Calculated properties

compound & symmetry & theory & remark & highest optical phonon frequency at Γ [cm⁻¹] & measured \\
\hline
ThNCl & P4/nmm & r2SCAN+rVV10 & without LO-TO splitting & 575 & - \\
FeOCl-type HfNCl & - & r2SCAN+D4 & without LO-TO splitting & 691 & HfNCl (R-3m): highest zone-centre phonon = 633 cm⁻¹ (Raman spectroscopy) \\
K4HfTe3Cl2 & P21/m & r2SCAN+rVV10 & without LO-TO splitting & 189 & - \\
VSmO$_4$ & Ia-3d, no. 230 & r²SCAN & without LO-TO splitting & 951 & VSmO4 (I41/amd): highest zone-centre phonon = 877 cm⁻¹ (Raman) \\
AlLaO$_3$ & I4/mcm, no. 140 & r²SCAN & without LO-TO splitting & 769 & - \\
delafossite CuYO$_2$ & R-3m, no. 166 & r²SCAN & without LO-TO splitting & 679 & - \\
SnCuLuS$_3$ & Cmcm, no. 63 & r²SCAN & without LO-TO splitting & 298 & - \\
Be$_3$ZnSe$_4$ & P-43m, no. 215 & r²SCAN & without LO-TO splitting & 552 & - \\